Simulation summary

HSE06 predicts that mercury monoxide (HgO) (space group P63/mmc, No. 194) has a calculated bandgap of 0.0 eV. In the lab, HgO (Pnma) shows a band gap of 1.9 eV (powder).

r2SCAN gives thallium(III) oxide fluoride (TlOF) (space group Imm2, No. 44) a magnetic moment per atom of 0.0 μB per atom.